First-principles data

rev-vdW-DF2 run on orthorhombic GeS, +1% equibiaxial strain in (100) finished: lattice constant a = 10.53 Å, lattice constant b = 3.709 Å, lattice constant c = 4.350 Å, density = 4.094 g/cm³, mean distance to the nearest neighbour = 2.451 Å, shortest distance from S to its first shell of neighbours = 2.451 Å; vs measured: GeS (Pnma): a = 10.47, b = 3.64, c = 4.3 Å (295 K, on the paper's own axes); unstrained GeS (orthorhombic, B16 type, Pnma): density 4.2 g/cm³
LDA run on SiSn in Pmm2, No. 25 finished: formation energy = 0.15 eV/atom
PBEsol run on Cd4HgS5 in Imm2, No. 44 finished: longest distance from S to its first shell of neighbours = 2.543 Å
LDA run on Ge2Ga2S5 in P-3m1 (remark: without LO-TO splitting) finished: highest zone-center phonon frequency = 325 cm-1
MACE-MPA-0 (machine-learned potential) run on Pb2ZrTiO6 in Amm2, No. 38 finished: energy relative to the Pmm2 order = 4.562 meV/atom
PBEsol run on TiVO4 in I-4m2, No. 119, +2% biaxial strain in (110), no Poisson relaxation finished: mean distance to the nearest neighbour = 1.934 Å, shortest distance from V to its first shell of neighbours = 1.927 Å, longest distance from V to its first shell of neighbours = 1.940 Å
PBE run on ZrNbCN in P4/mmm, No. 123, P4/mmm ordering, 67% unlike pairs finished: density = 7.391 g/cm³, mean distance to the nearest neighbour = 2.255 Å
SevenNet-l3i5 (machine-learned potential) run on PbSi3C2Ge2 in Pm, No. 6 (remark: doubtful: it relaxed to a cell whose proportions differ from the given one's by over 8%; without LO-TO splitting) finished: highest zone-center phonon frequency = 818 cm-1
vdW-DF run on BaPdNiAs2 in I-4m2, No. 119, -1% equibiaxial strain in (110) finished: density of states within about 0.2 eV of the Fermi level = 0.749 states/eV per atom, energy relative to the unstrained cell = 0.671 meV/atom, mean in-plane stress, positive in tension = -0.640 GPa
r²SCAN+rVV10 run on GeSiN2O in Cc, No. 9, at 6 GPa finished: calculated smallest direct gap = 4.575 eV
PBE run on diaspore (HAlO2) in Pnma, No. 62 finished: calculated smallest direct gap = 5.534 eV
PBE+D3(BJ) run on InGa3SeS3 in P3m1, No. 156, -2% uniaxial deformation along [0001] finished: lowest optical phonon at the zone centre (negative if imaginary) = 24.75 cm⁻¹
PBEsol run on SnSe2, sheet, -1.5% biaxial strain in its plane finished: electron affinity = 5.14 eV
PBE0@PBE run on Bi2STe2, nanosheet finished: calculated band gap = 2.22 eV
PET-OMat-S (machine-learned potential) run on Sn2Pb3Ge5 in I-4m2, No. 119 finished: lowest optical phonon at the zone centre (negative if imaginary) = 31.84 cm⁻¹
PBE run on Ti2Nb3VN6 in P3m1, No. 156 finished: density of states within about 0.4 eV of the Fermi level = 0.497 states/eV per atom